PBEsol run on chalcopyrite silver aluminum selenide (I-42d) finished: volume = 24.1 Å³/atom; vs lab value: volume = 23.83 Å³/atom (diffraction)
WC run on MoTi2Ge6 (C222) finished: density of states within about 0.2 eV of the Fermi level = 0.338 states/eV per atom